Task: estimate the LDA result for monoclinic Au12Pt46V5 (space group C2/m).
Answer: density 20.56 g/cc, E_compound − E_competing phases 35 meV per atom and total density of states (TDOS) at E_F 0.92 per eV per atom

Task: estimate the HSE06 result for HfSi2N4 (space group P-3m1).
Answer: ΔE_f -1.15 eV/atom

Task: estimate the r²SCAN result for the (311) surface plane of cubic NiMgTb4 (space group F-43m) (no spin).
Answer: γ_surf 1.13 J/m2

Task: estimate the HSE06 result for cubic NbRb3O4 (space group P2_13).
Answer: mean atomic volume 22.5 A^3/atom

Task: estimate the r²SCAN result for orthorhombic Ag2Ba3O5 (space group Cmcm).
Answer: mean atomic volume 17.7 A^3/atom

Q: What does r²SCAN give for the (30-31) surface plane of WC-type molybdenum mononitride?
A: The γ_surf is 1.84 J/m2.

Task: estimate the r²SCAN result for tetragonal Be2Cu2Ni (space group P4/mbm).
Answer: compression modulus 164 GPa

Q: What does r2SCAN with spin-orbit coupling give for rhombohedral CaSb2Te4 (space group R-3m) (temperature: 300, doping: 20)?
A: The n-type conductivity mass at 300 K and a doping level of 10²⁰ cm⁻³ is 0.47 mₑ, the (S²σ)_max for electron doping (CRTA, τ = 10 fs, T = 300 K) is 2.2 μW/(cm K²), the best-axis power factor S²σ at optimal electron doping at 300 K for a relaxation time of 10 fs is 3.1 μW/(cm K²), the hole m*_cond at p = 10²⁰ cm⁻³ and 300 K is 0.57 mₑ, the maximum p-type power factor at 300 K (τ = 10 fs) is 3.6 μW/(cm K²) and the maximum p-type power factor along the best axis at 300 K (τ = 10 fs) is 5.0 μW/(cm K²).

Q: What does r2SCAN+rVV10 give for the (010) surface plane of monoclinic GaAc2N3 (space group C2/c) (remark: about 1.3 eV more on a face of like energy)?
A: The semilocal IP is 2.28 eV and the semilocal EA is 0.18 eV.

Q: What does r²SCAN give for rhombohedral Hf3P2N2 (space group R-3m)?
A: The mean atomic volume is 15.6 A^3/atom.

Task: estimate the a fit to the RPA's screening (on r2SCAN's bands) result for Sr2Mg3Se5 (space group C2/m).
Answer: inverse range of the dielectric screening 1.22 Å⁻¹

In experiments on USbSe (P4/nmm), the volume is 25.20 Å³/atom (diffraction).
Task: estimate the r²SCAN result for tetragonal USbSe (space group P4/nmm).
Answer: mean atomic volume 26.4 A^3/atom

Task: estimate the r²SCAN result for monoclinic WTa2S6 (space group C2/m).
Answer: calculated E_g 0.00 eV

Task: estimate the PBEsol result for the (100) surface of Mg24Zn7TiS32 (space group Pm-3m).
Answer: γ_surf 0.45 J/m2

Task: estimate the G₀W₀@r2SCAN result for monoclinic ordered Mg0.75Zn1.25PtO4 (space group Cm) (start: r²SCAN).
Answer: minimum direct G0W0 band gap (r2SCAN starting point) 3.19 eV and E_g,dir − E_g (G0W0 on r2SCAN) 0.13 eV

Q: What does HSE06 give for triclinic NiAc6I10 (space group P-1)?
A: The calculated E_g is 0.42 eV.

Q: What does r²SCAN give for interstitial H in Y3Sc2Pt3 (space group P63/mcm)?
A: The single-atom hydrogen binding energy in the host is 0.99 eV, the volume change on inserting one H atom is -2.3 Å3 and the change in total magnetic moment of the cell on adding one H atom is 0.00 Bohr magnetons.

Task: estimate the r²SCAN result for tetragonal Zn11Zr (space group I4_1/amd).
Answer: total magnetic moment per atom 0.00 μB/atom

Task: estimate the r2SCAN+rVV10 result for interstitial H in Pd3CuIn4 (space group Im-3m).
Answer: change in total magnetic moment of the cell on adding one H atom 0.00 Bohr magnetons

Q: What does r²SCAN give for triclinic Sn2Ge2O7 (space group P-1)?
A: The total magnetic moment per atom is 0.00 μB/atom.

Q: What does r²SCAN give for A15 W3Si (space group Pm-3n)?
A: The mean atomic volume is 14.8 A^3/atom.

Q: What does r²SCAN give for trigonal Pt2Ti5B8 (space group P-3m1)?
A: The elastic shear modulus is 163 GPa and the elastic modulus is 397 GPa.

Task: estimate the r²SCAN result for the (10-1) surface of Rb2SiBr4 (space group P21/m).
Answer: valence band maximum below the vacuum level 5.66 eV

Task: estimate the r²SCAN result for hexagonal ZnAgAsO4 (space group P6_3).
Answer: ΔE_f -1.22 eV/atom